Simulation summary

crystal, space group, case, theory, calculated band gap [eV], expt.
GaAl3N4, "P3m1, No. 156", at 15 GPa, mBJ, 4.85, "GaAl3N4 (alloy, P63mc): band gap 5.2 eV (film, doped, 295 K, photoluminescence)"
In2Ga4AsP3Sb2, "C2, No. 5", -, DFT-HSE06, 0.71, -